Calculated properties

* Ba$_2$Ag$_2$S$_2$Se [C2/m, no. 12]: HSE06 hybrid DFT theoretical energy band gap 2.00 eV
* In$_4$As$_2$NP [Cm, no. 8]: r2SCAN meta-GGA (remark: without LO-TO splitting) maximum zone-center phonon frequency (no LO-TO splitting) 458 cm^-1
* ZrAuMg$_4$ [P6/mmm, no. 191]: GGA-PBEsol ΔE$_f$ -0.11 eV per atom
* SrPbF$_6$ [P312, no. 149]: GGA-PBEsol ΔE$_f$ -2.69 eV per atom
* Heusler MnFe$_2$Si, -0.75% uniaxial deformation along [001]: GGA-PBEsol atomic volume 10.5 Å^3/atom; vs experiment: unstrained MnFe2Si (Fm-3m): volume = 10.92 Å³/atom (diffraction)
* Cd$_4$SrO$_5$ [I4/m, no. 87]: r2SCAN meta-GGA (remark: without LO-TO splitting) maximum zone-center phonon frequency (no LO-TO splitting) 437 cm^-1
* HfZrTaCu [I4/mmm, no. 139]: PET-OMat-S (machine-learned potential) Hill-averaged shear modulus G$_H$ 54.98 GPa, Young's modulus E in the Hill approximation 144.3 GPa, Γ-point frequency of the computational cell's topmost phonon branch 194.2 cm^-1, Poisson's ratio (Voigt–Reuss–Hill average) 0.313, longitudinal wave velocity of the polycrystalline aggregate 4.227 km/s, shear sound speed (polycrystalline) 2.207 km/s
* MgB$_2$C$_2$ [Pnnm, no. 58]: HSE06 hybrid DFT ΔE$_f$ -0.20 eV per atom
* ordered Sn$_{0.125}$Ge$_{0.125}$Si$_{0.75}$ [Pm, no. 6]: r2SCAN50+SOC atomic volume 21.5 Å^3/atom
* NbVF$_6$ [I4/mmm, no. 139], +3% biaxial strain parallel to (001): r2SCAN meta-GGA theoretical energy band gap 0.65 eV
* Sr$_2$SbBr [R$\bar{3}$m, no. 166]: GGA-PBEsol lowest zone-centre optic mode frequency (negative when imaginary) 57.30 cm^-1
* 3R-WS$_2$, +2.4% uniaxial deformation along [1$\bar{1}$00]: rev-vdW-DF2 theoretical lowest direct bandgap 1.725 eV; vs experiment: unstrained WS2 (3R, R3m): smallest direct gap = 2.06 eV (77 K, A exciton transition energy, exciton binding not added)